Formula & Space group & Case & Method & Volume per atom [A^3/atom] & experimental value \\
\hline
rhombohedral ordered HgS0.75Se0.25 & R3m & - & DFT-PBEsol & 26.2 & - \\
InGaSe3 & Cc & - & DFT-PBEsol & 26.6 & - \\
tetragonal intermetallic Hf4W & I4/m & - & HSE12s & 21.5 & - \\
rhombohedral ordered Mg0.5Cd0.5O & R-3m & +1% isotropic strain within the (0001) plane & DFT-HSE06 & 11.4 & - \\
rock-salt NaBr & Fm-3m & - & PET-OMat-S+D3(BJ) (machine-learned potential) & 25.6 & volume = 26.65 Å³/atom (305 K, diffraction) \\
orthorhombic B2Al2N3As & Pmm2 & - & DFT-PBEsol & 9.9 & - \\
tetragonal barium zirconium oxide (Ba4Zr3O10) & I4/mmm & - & DFT-r2SCAN & 15.7 & - \\
Li2LaBiSe2S2 & P2/m & - & DFT-r2SCAN & 23.9 & - \\
monoclinic GaAlSSe2 & Cc & - & OFR2 & 23.4 & - \\
TiRuRhGe & F-43m & - & DFT-PBEsol & 13.8 & - \\
orthorhombic ordered Si0.5Ge0.5Cl2 & Pmn21 & +1% isotropic strain within the (100) plane & r2SCAN+D3(BJ) & 29.0 & - \\
tetragonal Cs2SiCl5I & I4mm & - & PET-MAD-S 1.6+D3(BJ) (machine-learned potential) & 31.2 & - \\